{"formula": "CaTiF6", "sg": "Fm-3m", "case": "+2% biaxial strain in the (001) plane, other dimensions held", "xc": "PBEsol", "remark": "doubtful: the result may have an error that comes from the set-up or the analysis", "mean electron effective mass [m_e]": 4.60}
{"formula": "Y-Pt-Sn compound YPt₂Sn", "sg": "P6₃/mmc", "xc": "PET-OMat-S (machine-learned potential)", "volume [Å³/atom]": 21}
{"formula": "Zn₂SiSe₄", "sg": "Fd-3m", "xc": "LDA", "shear modulus (Hill average) [GPa]": 26.48, "Young's modulus (Hill average) [GPa]": 71.87, "elastic constant C11 [GPa]": 100.5, "elastic constant C12 [GPa]": 75.67, "elastic constant C44 [GPa]": 43.70, "Poisson's ratio (Hill average)": 0.357}
{"formula": "CaOsF6", "sg": "R-3m", "xc": "SCAN+rVV10", "remark": "doubtful: it includes the strain energy of another functional's geometry", "formation energy [eV/atom]": -2.7}
{"formula": "strontium magnesium rhodium oxide (Sr₂MgRhO₆)", "sg": "R-3", "xc": "PBEsol+DMFT", "largest lasting moment of a d shell in the paramagnet [μB]": 1.424, "largest instantaneous moment of a d shell [μB]": 2.006}
{"formula": "IrC₆N₆H₃", "sg": "P-31m", "xc": "revTPSS", "hole mass (harmonic mean over directions) [m_e]": 2.614}
{"formula": "Rb2TeSeS4", "sg": "P1", "case": "+1.2% uniaxial strain along [001]", "xc": "HSE06", "lattice constant a [Å]": 6.304, "lattice constant b [Å]": 6.253, "lattice constant c [Å]": 7.445, "density [g/cm³]": 3.210, "mean distance to the nearest neighbour [Å]": 2.463, "shortest distance from Te to its first shell of neighbours [Å]": 2.614}
{"formula": "Lu-Zn-Ga compound Lu₉ZnGa₂", "sg": "Cmmm", "xc": "PBEsol", "bulk modulus [GPa]": 56}
{"formula": "Sr2MnWO6", "sg": "P21/c", "case": "+1.6% biaxial strain in the (100) plane", "experimental value": "unstrained Sr2MnWO6 (P21/c): volume = 12.92 Å³/atom (diffraction)", "xc": "r²SCAN+rVV10", "remark": "not the ground state", "volume [Å³/atom]": 13}
{"formula": "tungsten tantalum sulfide (WTa₃S₈)", "sg": "P-6m2", "xc": "r²SCAN+rVV10", "density of states within about 0.4 eV of the Fermi level [states/eV per atom]": 0.468}
{"formula": "Ru-Pt-Ni-Al compound Ru₃Pt₂NiAl₂", "sg": "P4/mmm", "case": "+1.8% shear deformation between [001] and [110]", "xc": "HSE06", "computed band gap [eV]": 0.0}
{"formula": "C₁₈H₁₂ClN₃O₃", "sg": "P-1", "case": "pressure: 8 GPa", "xc": "r²SCAN+D3(BJ)", "remark": "without LO-TO splitting", "highest zone-center phonon frequency [cm-1]": 3379}
{"formula": "PbZnSSe", "sg": "R3m", "xc": "r²SCAN+rVV10", "lattice constant a [Å]": 3.955, "lattice constant c [Å]": 72.34, "density [g/cm³]": 5.851, "mean distance to the nearest neighbour [Å]": 2.536, "shortest distance from Se to its first shell of neighbours [Å]": 2.410, "longest distance from Se to its first shell of neighbours [Å]": 2.809}
{"formula": "Ta-Au compound TaAu₅", "sg": "P4/mmm", "case": "-0.75% uniaxial deformation along [100]", "xc": "EAM (force field)", "volume [Å³/atom]": 17}
{"formula": "Bi₃SbSeTe₅", "sg": "R3m", "xc": "PET-OMat-S+D3(BJ) (machine-learned potential)", "bulk modulus [GPa]": 34}
{"formula": "Ca-Ir-Sn compound CaIrSn₂", "sg": "Cmcm", "case": "+4.5% shear deformation between [010] and [001]", "xc": "r²SCAN", "mean distance to the nearest neighbour [Å]": 2.799, "shortest distance from Ir to its first shell of neighbours [Å]": 2.712, "longest distance from Ir to its first shell of neighbours [Å]": 3.229}
{"formula": "zirconium aluminum oxide (Zr₂AlO)", "sg": "P6₃/mmc", "case": "in the unit cell of Ti₂AlO", "xc": "PBEsol+U", "density of states within about 0.2 eV of the Fermi level [states/eV per atom]": 0.551}
{"formula": "MnFe3Pb4", "sg": "R3", "xc": "PBEsol", "density of states within about 0.2 eV of the Fermi level [states/eV per atom]": 0.866, "spin polarisation near the Fermi level [%]": -52.46, "largest spin moment on one atom [μB]": 3.348}
{"formula": "magnesium titanium oxide (Mg₂TiO₄)", "sg": "Imma", "experimental value": "Mg2TiO4 (Fd-3m): formation enthalpy = -2164 kJ/mol (298 K)", "xc": "MACE-MPA-0 (machine-learned potential)", "formation energy [eV/atom]": -3.0}
{"formula": "ordered Zr₀.₅Ti₀.₅PdCuAl", "sg": "P-4m2", "case": "+1.5% uniaxial deformation along [001]", "xc": "PBEsol", "density of states within about 0.2 eV of the Fermi level [states/eV per atom]": 0.461, "energy relative to the unstrained cell [meV/atom]": 0.734, "uniaxial stress, positive in tension [GPa]": 1.017}
{"formula": "ordered CsCd₀.₅Zn₀.₅F₃", "sg": "Fm-3m", "xc": "PET-MAD-S 1.6 (machine-learned potential)", "formation energy [eV/atom]": -2.8}
{"formula": "Y₃MnFeSb₃O₁₄", "sg": "R-3m", "xc": "PBEsol", "net magnetic moment [μB/atom]": 0.4}
{"formula": "Fe5Pt4Ni", "sg": "P4/mmm", "xc": "WC", "net magnetic moment [μB/atom]": 1.6}
{"formula": "platinum nickel boride (PtNi₇B₄)", "sg": "Cmm2", "xc": "r²SCAN+rVV10", "computed band gap [eV]": 0.0}